Within WC, the (110) surface of Cu2ZrS3 [C2/m] (10.9 Å film) (remark: doubtful: it includes the strain energy of another functional's geometry) is found to have a surface energy γ of 0.69 J m-2.

The (10-10) surface of RhPt2Zn [R-3m] (7.9 Å film) was studied in r2SCAN+D3(BJ), where its density of states within about 0.2 eV of the Fermi energy equals 0.925 states/eV per atom and its largest single-site spin moment (m_max) equals 1.147 μB.

The (100) facet of tetragonal BiAu2Y2 [P4/mbm, tetragonal] (slab thickness = 3.9 Å) was studied in PBEsol, where its surface energy γ equals 1.05 J m-2.

Within HISS+SOC, the (11-20) surface of CsBr3 [R-3m] (6.4 Å film) is found to have a VBM depth below vacuum of 7.74 eV.

Within MACE-MPA-0 (machine-learned potential), rhombohedral IrKS2 [R-3m, rhombohedral] is found to have a C44 of 26.31 GPa, a ν (Hill average) of 0.271, a longitudinal acoustic velocity (polycrystalline average) of 4.386 km/s, a polycrystalline shear wave velocity of 2.457 km/s and a θ_D^el of 296.2 K.

Within HSE06, the (010) facet of monoclinic ordered ZnSe0.5Te0.5 [Cm, monoclinic] (slab thickness = 10.4 Å) is found to have an average nearest-neighbor distance ⟨d_NN⟩ of 2.481 Å, a separation of the film's two opposite outermost atomic planes of 8.933 Å and a min. internuclear distance of 2.393 Å.

Within HSE06, the (11-20) surface of PtNiF2 [R-3m] (8.4 Å film) is found to have a density of states within about 0.2 eV of the Fermi energy of 0.076 states/eV per atom, a spin polarisation of the electronic states near the Fermi level of -0.91 % and a largest single-site spin moment (m_max) of 1.779 μB.

tetragonal Mo3VTa8 [I4mm, tetragonal] was studied in MACE-MPA-0 (machine-learned potential), where its formation enthalpy equals -0.09 eV per atom.

Within HSE06, the point defect Er_{Sc} in thortveitite-type scandium digermanate [C2/m, monoclinic] (1/6 substitution) (remark: doubtful) is found to have a calculated largest energy gap near the Fermi level of 6.058 eV.

Within LDA, the point defect Ga_{Mg} (site 2 of 2) in β-magnesium molybdate (Ga doping level: 25%) (remark: doubtful: the moment doesn't fit the electron count, so bands are partly filled on this k-mesh) is found to have a total magnetic moment per cell of 0.752 μB and a largest single-site spin moment (m_max) of 0.198 μB.

Within r2SCAN, the (100) surface of MgZn3O4 [Cmcm] (7.8 Å film) is found to have an average nearest-neighbor distance ⟨d_NN⟩ of 1.881 Å, a separation of the film's two opposite outermost atomic planes of 6.861 Å and a min. internuclear distance of 1.841 Å.

Within vdW-DF-C09, tetragonal lanthanum orthotantalate (LaTaO4) [I4_1/a, tetragonal] (remark: doubtful: it includes the strain energy of another functional's geometry) is found to have a formation enthalpy of -3.46 eV per atom.

Within r2SCAN, F substituting for O (5-fold site) in MgLa2TiO6 [C2/m] (1 in 18) is found to have an a-axis length of 9.617 Å, a b-axis lattice constant of 5.584 Å, a c-axis length of 5.618 Å, an average distance from the dopant site to its 2 nearest neighbors of 2.120 Å and a volumetric strain based on volume per atom of 1.167 %.

Be substituting for Sn in IrSn2 [Fm-3m] (12.5% Be) was studied in r2SCAN, where its a-axis length equals 6.293 Å, its average distance from the dopant site to its 4 nearest neighbors equals 2.535 Å and its volumetric strain based on volume per atom equals -3.642 %.

A (001) film of Al2Cu3Au2 (ca. 13 Å thick, in the ordered crystal's own setting, outermost Al sites occupied by Ga) was studied in PBEsol, where its work function φ equals 4.44 eV.

monoclinic ordered TiPtSe3.5Te0.5 [Pm, monoclinic] was studied in r2SCAN+rVV10, where its a-axis length equals 6.378 Å, its b-axis lattice constant equals 3.685 Å and its c-axis length equals 11.53 Å.

Within HSE06, a (001) film of BiZrSc (approximately 8 Å thick, indexed in the unit cell of the ordered structure) is found to have a calculated band gap of 0.00 eV.

Within HSE06+D3, a sheet of rhombohedral SnCu2Cl6 [R3, rhombohedral] (4-layer-thick film) is found to have a calculated band gap of 2.23 eV.

Within r2SCAN, Sc5Ni4Zn [P4/mmm] is found to have an atomic volume of 16.2 Å3/atom.

The point defect W_{Ru} in pyrite-type ruthenium oxide (1/8 substitution) was studied in SG4, where its substitutional energy equals -2.35 eV.

Within PBEsol, the point defect Fe_{Y}^× in rhombohedral Fe9Y2La [R-3m, rhombohedral] (simulation box of 36 atoms) is found to have an average outward displacement of the defect's nearest neighbors of -0.072 Å and a largest displacement magnitude among host-lattice atoms of 0.092 Å.

tetragonal BiAg2SbF8 [I4/mmm, tetragonal] was studied in CAM-B3LYP, where its calculated band gap equals 6.52 eV.

Within HISS, the (110) facet of orthorhombic VCsSe3 [C222_1, orthorhombic] (slab thickness = 6.5 Å) is found to have a calculated band gap of 0.19 eV.

In the lab, Ga0.2In0.8As (alloy, F-43m) shows a band gap of 0.51 eV (film, 300 K, direct; epitaxial single crystal on (100) GaAs, n = 1e17-1e18 cm-3, electroreflectance). In4GaAs5 [I-4] was studied in HSE06, where its calculated largest energy gap near the Fermi level equals 0.593 eV and its calculated gap between the highest occupied and lowest unoccupied levels equals 0.593 eV.

In experiments on GaP (F-43m), the volume is 20.24 Å³/atom (diffraction). rhombohedral gallium(III) phosphide (GaP) [R-3m, rhombohedral] was studied in r2SCAN+D3(BJ), where its atomic volume equals 20.4 Å3/atom.

The (100) facet of tetragonal Ga2NiRhLa [P4/nmm, tetragonal] (slab thickness = 8.5 Å) was studied in r2SCAN+rVV10, where its surface energy γ equals 1.64 J m-2.

Within MACE-MPA-0 (machine-learned potential), orthorhombic Cd2SnCaO4 [Pmm2, orthorhombic] is found to have a formation enthalpy of -1.62 eV per atom.

The point defect Cd_{Al} in cubic AlPtHfLi [F-43m, cubic] (1/8 substitution) was studied in DD-RSH-CAM (remark: doubtful), where its total magnetic moment per cell equals 1 μB.

triclinic ferrous dititanate (FeTi2O5) [P-1, triclinic] was studied in r2SCAN+rVV10, where its largest single-site spin moment (m_max) equals 3.602 μB.

Within r2SCAN, the point defect N_{i}^× in orthorhombic AgPd3 [Cmmm, orthorhombic] (32-atom host supercell, Ag-rich regime) is found to have a formation enthalpy of 1.29 eV.

The point defect Fe_{Si} in stannite ZnCu2SiTe4 [I-42m, tetragonal] (1/4 substitution) was studied in r2SCAN, where its a-axis length equals 5.973 Å, its c-axis length equals 11.92 Å, its average distance from the dopant site to its 4 nearest neighbors equals 2.577 Å and its volumetric strain based on volume per atom equals -0.034 %.

Within BEEF-vdW, the point defect Pd_{Rh} in rhombohedral Ag3RhCa4 [R-3m, rhombohedral] (1/4 substitution) (remark: doubtful: it includes the strain energy of another functional's geometry) is found to have a substitutional energy of -0.60 eV.